## Mg2Zn2S3Se (space group P1), 50% unlike-species pairs, P1 ordering
B3LYP results
calculated band gap: 3.62 eV

## Ru9Rh (space group P-6m2), (0001) biaxial strain, ε = +1.2%
PBEsol results
N(E) within ~0.2 eV of E_F: 0.857 states/eV per atom
strain-induced change in total energy: 7.996 meV per atom
average of the two in-plane principal stresses (tension taken as positive): 7.931 GPa

## NbMoC2 (space group P4/mmm)
PBEsol results
N(E) within ~0.2 eV of E_F: 0.451 states/eV per atom
⟨v_F⟩: 6.942 10⁵ m/s
G_VRH: 200.9 GPa
Hill Young's modulus E_H: 503.0 GPa
c11: 585.1 GPa
c12: 286.2 GPa

## rock-salt BaO (space group Fm-3m)
r2SCAN results
bulk elastic modulus: 75 GPa
experimental value: bulk modulus = 75.4 GPa

## Sr2SnTiO6 (space group I4/m), (100) biaxial strain, ε = -1%
PET-MAD-S 1.6 (machine-learned potential) results
strain-induced change in total energy: 2.771 meV per atom
average of the two in-plane principal stresses (tension taken as positive): -3.578 GPa

## Ga6SbPTe4 (space group C2/m)
PBE results
N(E) within ~0.4 eV of E_F: 0.364 states/eV per atom

## Sn2SeTe (space group P4/mmm), at p = 1.5 GPa
PET-OMat-S (machine-learned potential) results
G_VRH: 21.29 GPa
Hill Young's modulus E_H: 56.10 GPa
c11: 80.41 GPa
c12: 61.74 GPa
c13: 12.33 GPa
c33: 127.9 GPa

## Cd2HgH6 (space group Immm)
PBEsol results
N(E) within ~0.2 eV of E_F: 0.168 states/eV per atom

## SnGe4SeTe4 (space group Cm)
PBE results
hole effective mass (harmonic mean over directions): 0.225 m_0

## Y5GaN6 (space group P-6m2)
MACE-MPA-0+D3(BJ) (machine-learned potential) results
remark: without LO-TO splitting
highest Γ-point phonon frequency: 625 cm⁻¹

## Au3AlGa2S3Se3 (space group Cm)
r2SCAN+D3(BJ) results
N(E) within ~0.4 eV of E_F: 0.204 states/eV per atom

## Chevrel-phase LiMo6Se8
vdW-DF-cx results
volume per atom: 20.2 Å3/atom